Simulation summary

MgTe$_2$O$_5$ [Pbcn] was studied in HSEsol, where its computed VBM–CBM gap equals 3.29 eV.
Within DFT (r2SCAN), MoF$_5$ [C2/m] is found to have an atomisation energy per atom of 4.35 eV/atom.
BaIn$_2$O$_4$ [P2$_1$/c] was studied in hybrid DFT (HSE06), where its computed VBM–CBM gap equals 2.80 eV. In experiments on BaIn2O4 (P21/c), the band gap is 2.8 eV (monoclinic, powder, diffuse reflectance).
Within DFT (PBEsol), NaCl is found to have a cell length a of 5.601 Å. Measurements on it find a = 5.64 Å (cubic).
Within DFT-LDA, wurtzite ZnS is found to have an electronic dielectric constant of 6.11. In the lab, ZnS (cubic, F-43m) shows an electronic permittivity of 5.13.
Within B3LYP, half-Heusler LiZnP is found to have an average volume per atom of 16.3 Å³ per atom. When it is measured, the volume is 16.08 Å³/atom (diffraction).
rocksalt AgBr was studied in r²SCAN0, where its total (electronic + ionic) dielectric constant equals 12.3. Experimentally, AgBr (Fm-3m) has a static permittivity of 12.44 (290 K).
K$_3$Ta$_2$AsS$_{11}$ [Cc] (structure from r2SCAN relaxation) was studied in HISS, where its computed minimum vertical gap between the valence and conduction bands equals 3.26 eV. As measured, it has an optical gap of 2.21 eV (powder, electronic absorption spectroscopy).
cotunnite-type CaH$_2$ was studied in DFT (PBEsol), where its computed VBM–CBM gap equals 2.80 eV.
Within PBE0, antifluorite Mg$_2$Ge [Fm$\bar{3}$m] is found to have an incompressibility of 55 GPa. Experimentally, it has a bulk modulus of 54.6 GPa (Voigt average from measured stiffnesses).
Within RPBE, hcp Tb (remark: 4f moments left out) is found to have a total magnetic moment per atom of 0.00 Bohr magnetons per atom. As measured, it has a saturation moment per atom of 9.34 μB (extrapolated to 0 K).
Within r²SCANh, ilmenite NiTiO3 [R-3] (on the r2SCAN+U structure) is found to have a computed VBM–CBM gap of 3.80 eV.
marcasite-type FeSe$_2$ was studied in vdW-DF3-opt2, where its speed of sound for longitudinal waves equals 5.96 km/s, its speed of sound (shear) equals 3.65 km/s and its Debye temperature T$_D$ equals 470 K. Experimentally, it has a Debye temperature of 366 K (calorimetric).
CoGa$_2$O$_4$ [Imma] was studied in r²SCAN+D4, with HSE06's ε∞, where its total (electronic + ionic) dielectric constant equals 10.4. In the lab, CoGa2O4 (spinel, Fd-3m) shows a static permittivity of 9.2 (single crystal, 0.2-9.2 GHz).
cubic HgTe [F$\bar{4}$3m] was studied in B3LYP, where its incompressibility equals 33 GPa. In the lab, it shows a bulk modulus of 45.5 GPa.
PbCl2-type ThS$_2$ [Pnma] was studied in hybrid DFT (HSE06), where its computed VBM–CBM gap equals 1.80 eV.
A15 Mo$_3$Ga was studied in HSEsol, where its cell length a equals 4.883 Å. When it is measured, a = 4.932 Å (cubic).
Within DFT (r2SCAN), Nb$_5$Ga$_3$ [I4/mcm] is found to have an atomisation energy per atom of 5.48 eV/atom.
Within rev-vdW-DF2, Li$_2$ZnGe [F$\bar{4}$3m] is found to have a computed VBM–CBM gap of 0.00 eV.
Within vdW-DF3-opt2, Re$_2$C [P6$_3$/mmc] is found to have a formation energy of -0.10 eV/atom.
Within MS2, B2 CsCl is found to have an ω$_{TO}$(Γ) of 89.0 cm^-1. Experiment gives it a zone-centre TO phonon of 99 cm⁻¹ (infrared reflectivity oscillator fit).
KSbSe$_2$ [P$\bar{1}$] was studied in vdW-DF2, where its average volume per atom equals 35.4 Å³ per atom. In the lab, it shows a volume of 30.48 Å³/atom (diffraction).
beta-Bi$_2$Mo$_2$O$_9$ was studied in PBE+D3 (remark: D3 may have made this false; the highest of several in any direction), where its Γ-point LO phonon wavenumber equals 901 cm^-1.
Within r²SCAN0, vulcanite CuTe [Pmmn] is found to have a formation energy of -0.16 eV/atom. Experimentally, CuTe (Pmmn) has a formation enthalpy of -23.5 kJ/mol (give or take 0.016, at 298 K, from the electromotive force of cells).
L12 Pd$_3$Sn [Pm$\bar{3}$m] was studied in revPBE+D3, where its formation energy equals -0.57 eV/atom.
Within DFT (PBEsol), CuSO4·5H2O [P-1] is found to have an average volume per atom of 8.6 Å³ per atom. Experimentally, it has a volume of 8.55 Å³/atom (295 K, diffraction).
B20 CoSi [P2$_1$3] was studied in HSEsol, where its G$_{iso}$ equals 144 GPa, its E$_{iso}$ equals 366 GPa, its orientation-averaged Poisson's ratio equals 0.275, its elastic stiffness constant C$_{11}$ equals 457 GPa, its elastic stiffness constant C$_{12}$ equals 178 GPa and its elastic stiffness constant C$_{13}$ equals 178 GPa. Experiment gives CoSi (P213) a C11 of 354.3 GPa (single crystal, 6.5 K, sound velocities) and a C12 of 131.3 GPa (single crystal, 300 K).
YCu2 [Imma] was studied in r²SCAN+D3, where its elastic stiffness constant C$_{33}$ equals 129 GPa, its elastic stiffness constant C$_{44}$ equals 12.9 GPa and its elastic stiffness constant C$_{66}$ equals 13.0 GPa.
NaYbS$_2$ [R$\bar{3}$m] was studied in r²SCAN+D4, where its formation energy equals -1.92 eV/atom.
Within DFT (r2SCAN), trigonal Cs$_3$Bi$_2$Br$_9$ is found to have a cell length a of 8.040 Å and a cell parameter along the c axis of 9.943 Å. Measurements on it find a = 7.967, c = 9.842 Å (layered vacancy-ordered perovskite, 300 K, powder XRD).
CeIr2 [Fd-3m] was studied in r²SCAN+D3, where its average volume per atom equals 17.9 Å³ per atom.
Within BEEF-vdW, K3NaSn3Se8 [P4/nbm] is found to have a formation energy of -0.81 eV/atom.